First-principles data

fcc cobalt, no spin | LDA (remark: doubtful: it includes the strain energy of another functional's geometry) | total energy with respect to the ferromagnetically initialised solution: 38.90 meV per Co atom
barium zirconate (I4/mcm, tetragonal), -1.5% uniaxial strain along [001], other dimensions held | rigid-ion Morse (force field) (remark: doubtful) | energy relative to the unstrained structure: 4.155 meV/atom | uniaxial normal stress (compression negative): -6.204 GPa
face-centered cubic gold | revPBE | K$_{0}$: 127 GPa; vs experiment: bulk modulus = 169 GPa (298 K)
vacancy-ordered double perovskite K2TiCl6 (Fm-3m) | WC (remark: doubtful) | m$_{h}$* (harmonic average over directions): 1.406 m₀
TiZr$_{2}$TaSi$_{4}$ (Pmm2, orthorhombic) | LDA (VWN) | theoretical E$_{g}$: 0.00 eV
CdSeMoO6, sheet, -3% biaxial strain in its plane | PBEsol (remark: doubtful) | m$_{h}$* (harmonic average over directions): 3.459 m₀
CdZn$_{2}$In$_{2}$O$_{6}$ (R3m, rhombohedral), -0.8% biaxial strain in the (11-20) plane | PBE | electron band mass: 0.13 m₀
2H-Si$_{0.5}$Ge$_{0.5}$, +1.2% uniaxial strain along [11-20] | GFN1-xTB (tight binding) | lowest q = 0 optical phonon frequency ν$_{opt}$ (minus sign if imaginary): 62.61 1/cm
4H-silicon carbide (P6$_{3}$mc, hexagonal), +0.75% biaxial strain in the (0001) plane | non-SCC DFTB (tight binding) | atomic volume: 10.7 Å³/atom; vs experiment: unstrained SiC (R3m): volume = 10.35 Å³/atom (diffraction)
V2S3Se (P-6m2), P-6m2 order with 15% unlike pairs | LDA (remark: doubtful: it includes the strain energy of another functional's geometry) | relative energy vs. P3m1 ordering: 7.474 meV/atom
zirconium germanate (I$\bar{4}$m2, tetragonal) | PET-OMat-S (machine-learned potential) | atomic volume: 12.8 Å³/atom; vs experiment: ZrGeO4 (I41/a): volume = 10.41 Å³/atom (diffraction)
lanthanum tantalate (P$\bar{4}$m2, tetragonal) | PBEsol0 | theoretical E$_{g}$: 4.21 eV
PbSbO$_{3}$ (Fm$\bar{3}$m, cubic) | PBE (remark: doubtful: the gap is so narrow that the bands may be crossed or inverted) | theoretical E$_{g}$: 0.09 eV
Sn$_{2}$HfTiO$_{6}$ (Amm2, orthorhombic) | r2SCAN | m$_{h}$* (harmonic average over directions): 0.519 m₀
WC-type MoN (P-6m2), +0.8% biaxial strain in the (0001) plane | PBEsol | DOS within ~0.2 eV of E$_{F}$: 0.536 states/eV per atom | mean Fermi velocity ⟨v$_{F}$⟩: 6.325 10⁵ m/s | energy relative to the unstrained structure: 2.638 meV/atom | average in-plane stress (tensile positive): 5.144 GPa
Sn4S2TeSe (Pm), +2.4% biaxial strain in the (001) plane | rVV10 (remark: doubtful) | electron band mass: 0.30 m₀
ordered W$_{0.75}$Mo$_{0.25}$O$_{3}$ (P4, tetragonal) | RPBE (remark: doubtful: it includes the strain energy of another functional's geometry) | E$_{form}$: -1.95 eV/atom
MoTaS$_{2}$Te$_{2}$, 2D form | r²SCAN+rVV10 | theoretical E$_{g}$: 0.00 eV
AgCu$_{2}$Sn (Fm$\bar{3}$m, cubic) | LDA (remark: doubtful: it includes the strain energy of another functional's geometry) | E$_{form}$: 0.09 eV/atom
B2 MgAg (Pm$\bar{3}$m, cubic), +3% biaxial strain in the (001) plane | PET-OMAD-S (machine-learned potential) (remark: without LO-TO splitting) | highest phonon wavenumber at q = 0 (without LO–TO splitting): 204 1/cm
Si5C3 (Pm), +2% uniaxial strain along [100], other dimensions held | r2SCAN | DOS within ~0.2 eV of E$_{F}$: 0.127 states/eV per atom | energy relative to the unstrained structure: 5.384 meV/atom | uniaxial normal stress (compression negative): 6.622 GPa
LiCuIn$_{2}$Te$_{4}$ (I$\bar{4}$, tetragonal), +2% biaxial strain in the (001) plane | PBEsol | m$_{h}$* (harmonic average over directions): 0.193 m₀ | energy relative to the unstrained structure: 3.224 meV/atom | average in-plane stress (tensile positive): 0.821 GPa
lutetium fluoride (P$\bar{3}$m1, trigonal), +1.2% biaxial strain in the (0001) plane | PBE | ε(0): 13.2; vs experiment: unstrained LuF3 (Pnma): static permittivity = 9.629 (along b, 295 K, polarized infrared reflectance)
LaSc$_{2}$S$_{4}$I (P4/mmm, tetragonal) | LDA | Debye temperature (elastic): 226.5 K